VTaC (space group Cm, monoclinic) by DFT (PBEsol) => average volume per atom 12.2 Å³/atom
NiPd5 (space group P4/mmm, tetragonal) by EAM (force field) => lowest zone-center optical phonon frequency (negative if imaginary) 69.83 cm⁻¹
PtIr (space group R-3m, rhombohedral), in the IrRh lattice by DFT-LDA => electronic DOS in a window of about ±0.2 eV centered on the Fermi energy 1.220 states/eV per atom, average Fermi velocity 5.269 10⁵ m/s, direction-averaged Drude plasma frequency 9.062 eV, free-carrier plasma energy in the ab plane 8.877 eV, unscreened plasma frequency along c 9.421 eV, ⟨ρλ⟩ (orientational average) 3.982 10⁻¹⁶ Ω m²
chalcopyrite zinc germanium arsenide by DFT (PBEsol) => average volume per atom 22.4 Å³/atom [observed: volume 22.40 Å³/atom (diffraction)]
ZrMoZn4 (space group F-43m), +1% biaxial strain in the (111) plane by HSE06 hybrid DFT (remark: without LO-TO splitting) => highest Γ-point phonon frequency 315 cm⁻¹
ZrTaNb4N6 (space group P-6m2) by r2SCAN meta-GGA => formation enthalpy -1.38 eV per atom
Sc2AgSi2 (space group P4/mbm) by SCAN => formation enthalpy -0.68 eV per atom
BaZnCO3F2 (space group P63/m) by HSE03 => calculated band-gap energy 6.83 eV
ZnCdMgO3 (space group P-3m1, trigonal), ε_[0001] = -2%, uniaxial by DFT (PBEsol) (remark: doubtful) => direction-averaged optical dielectric constant 5.043, static refractive index n(0) averaged over directions 2.245
VTiGe (space group I4/mmm, tetragonal), ε_[100] = +1%, uniaxial by HSEsol => electronic DOS in a window of about ±0.2 eV centered on the Fermi energy 0.391 states/eV per atom, strain energy -0.057 meV per atom, stress along the uniaxial loading direction (positive for tension) -0.120 GPa
GaAlP2 (space group C2/m) by r2SCAN meta-GGA (remark: doubtful) => direction-averaged optical dielectric constant 10.30, static refractive index n(0) averaged over directions 3.209
ordered YSc0.5In0.5N2 (space group Cmmm, orthorhombic), under an applied pressure of 8 GPa by r2SCAN meta-GGA (remark: doubtful) => direction-averaged optical dielectric constant 8.465, static refractive index n(0) averaged over directions 2.909
SnCu2Te3 (space group Imm2, orthorhombic), +1.6% (001) biaxial strain by r2SCAN meta-GGA => electronic DOS in a window of about ±0.2 eV centered on the Fermi energy 0.103 states/eV per atom, strain energy 2.819 meV per atom, direction-averaged in-plane stress σip (positive for tension) 0.961 GPa
Zn5HgCdSe7 (space group R3m, rhombohedral) by CAM-B3LYP => calculated band-gap energy 3.66 eV
AuBa2O2F (space group R-3m, rhombohedral) by DFT (PBEsol) (remark: without LO-TO splitting) => highest Γ-point phonon frequency 593 cm⁻¹
Cu2InGaSe4 (space group I-42m) by HSE06 hybrid DFT => calculated minimum direct band gap 0.849 eV
Rb2AsF5 (space group I4mm, tetragonal) by HSE06 hybrid DFT => calculated band-gap energy 6.44 eV
AlSc2Y2N5 (space group R3m, rhombohedral), ε_[1-100] = -1%, uniaxial by evGW0@r2SCAN => calculated band-gap energy 0.83 eV
Ga2N (space group P6_3mc, hexagonal) by r2SCAN meta-GGA => average volume per atom 12.4 Å³/atom
Pt4YMg (space group F-43m, cubic) by HSEsol => average volume per atom 17.4 Å³/atom
CNH6F (space group R3m, rhombohedral) by HSE06+D3 (remark: without LO-TO splitting) => highest Γ-point phonon frequency 3158 cm⁻¹
Cu2As (space group Fm-3m) by HSE12 => average volume per atom 15.4 Å³/atom [observed: Cu2As (P4/nmm): volume 14.21 Å³/atom (diffraction)]
Ta3W6NbMo2 (space group Immm) by DFT (PBEsol) => average volume per atom 16.1 Å³/atom
GaCdAsSe (space group R3m, rhombohedral) by r2SCAN meta-GGA (remark: doubtful) => static dielectric constant κ 12.7
hexagonal niobium diboride, ε_biax = +1.6% in the (10-10) plane, all other strains zero by HSE06 hybrid DFT (remark: without LO-TO splitting) => highest Γ-point phonon frequency 815 cm⁻¹
niobium pentoxide (space group Pmmn, orthorhombic) by HSE06 hybrid DFT => calculated minimum direct band gap 4.505 eV [observed: Nb2O5 (orthorhombic, Pbam): band gap 3.5 eV]
ordered BaZn0.5Cd0.5 (space group P4/mmm, tetragonal), in the Ba2ZnIn lattice by r2SCAN meta-GGA => mean NN distance 3.631 Å, mean Cd-site bond distance (CN = 8) 3.631 Å
InHg2AuTe4 (space group I-42m, tetragonal), in the AgHg2InTe4 lattice by DFT-LDA => calculated band-gap energy 0.00 eV
AsSeI (space group P21/m) by rVV10 => lowest zone-center optical phonon frequency (negative if imaginary) 49.97 cm⁻¹
ordered Mg0.2Cd0.2Zn0.6Se (space group R3m, rhombohedral) by vdW-DF-cx => electron effective mass m* 0.10 m_e
AuNaF6 (space group R-3m, rhombohedral), under an applied pressure of 1.5 GPa by PET-OMat-S (machine-learned potential) (remark: without LO-TO splitting) => highest Γ-point phonon frequency 601 cm⁻¹
tetragonal BiOI (space group P4/nmm) by r2SCAN+D3(BJ) => formation enthalpy -1.22 eV per atom